PBEsol predicts that TiCuAl2 (Fm-3m) has a bulk modulus of 114 GPa. r2SCAN predicts that ordered GaAs$_{0.625}$Sb$_{0.375}$ (R3m) (remark: doubtful: two programs disagree under PBEsol) has a lattice constant c of 81.05 Å. In experiments on InTe (I4/mcm), the band gap is 0.22 eV (polycrystal, optical absorption). HSE06 predicts that InTe (Pnnm) has a calculated band gap of 0.00 eV. r2SCAN gives AgAlGeSe$_3$S (P1) a mean electronic relative permittivity of 6.623 and a long-wavelength refractive index (mean over directions) of 2.574. TM predicts that InGa3NAs3 (Pm) (+2% biaxial strain in the (010) plane) has a density of states within about 0.2 eV of the Fermi level of 0.064 states/eV per atom. r2SCAN predicts that ordered Ba$_{0.25}$Ca$_{0.75}$S (Cmmm) (+4.5% shear strain between [001] and [100]) (remark: without LO-TO splitting) has a highest zone-center phonon of 286 cm-1. PBEsol gives Ge$_3$CO$_8$ (C2) an electron effective mass of 0.66 m_e. SevenNet-0 (machine-learned potential) predicts that MgPtH$_4$ (Immm) (remark: doubtful: it relaxed to a cell whose proportions differ from the given one's by over 8%) has a formation energy of -0.28 eV/atom. Experimentally, GaAs (F-43m) has a volume of 22.59 Å³/atom (diffraction). N12 gives zincblende GaAs (F$\bar{4}$3m) a volume of 22.5 Å³/atom. r2SCAN+D3(BJ)-ATM gives ZrSn$_2$S$_3$Se$_3$ (P3m1) (+0.75% uniaxial strain along [11-20]) a volume of 24.8 Å³/atom. As measured, unstrained ScCo2Sn (Fm-3m) has an ordered moment of 0.55 μB (for Co, magnetization at 5 K). LDA (VWN) gives ScCo2Sn (Fm-3m) (-1.5% biaxial strain in the (001) plane) a density of states within about 0.2 eV of the Fermi level of 0.512 states/eV per atom, a mean Fermi velocity of 3.340 10⁵ m/s, a spin polarisation near the Fermi level of 45.90 % and a largest spin moment on one atom of 0.587 μB. LDA gives MnPt8 (I4/mmm) a magnetic moment of 0.48 μB/atom. SCAN predicts that NiCu4 (I4/m) has a density of states within about 0.4 eV of the Fermi level of 0.475 states/eV per atom. r2SCAN0 predicts that Ti$_2$Ge$_5$C$_7$ (R3m) (+2.4% biaxial strain in the (0001) plane) has a calculated smallest direct gap of 3.277 eV. r2SCAN predicts that CdZn$_2$S$_3$ (Cc) (at 8 GPa) has a calculated band gap of 2.50 eV. HSE06 predicts that MoNiAl$_2$ (Fm$\bar{3}$m) (+3% biaxial strain in the (001) plane) has a volume of 13.8 Å³/atom. HSE06 gives ZrV$_2$S$_2$Se$_4$ (C2) a density of states within about 0.2 eV of the Fermi level of 0.214 states/eV per atom, a spin polarisation near the Fermi level of 56.87 % and a largest spin moment on one atom of 1.621 μB. r2SCAN predicts that SrPbZnO$_2$ICl (Cm) has a formation energy of -1.87 eV/atom. r2SCAN predicts that HfZr$_2$Cu (P4/mmm) has a density of states within about 0.4 eV of the Fermi level of 0.854 states/eV per atom. HSE06 gives CoNiGeSi$_3$ (R3m) a formation energy of -0.30 eV/atom. r2SCAN predicts that K2AgRhF6 (Fm-3m) has a highest zone-centre vibration of the computed cell of 523.8 cm⁻¹. PBEsol+U predicts that LaLuCu$_2$O$_2$Se$_2$ (P4mm) has an electron effective mass of 0.21 m_e. PBEsol gives AgCuF$_6$ (R$\bar{3}$) (+2.4% biaxial strain in the (11-20) plane) a lowest optical phonon at the zone centre (negative if imaginary) of 71.35 cm⁻¹. PET-MAD-S 1.6 (machine-learned potential) predicts that Be$_3$Zn$_3$S$_5$Se (P3m1) (+1% biaxial strain in the (0001) plane) has an energy relative to the unstrained cell of 1.826 meV/atom and a mean in-plane stress, positive in tension of 1.655 GPa.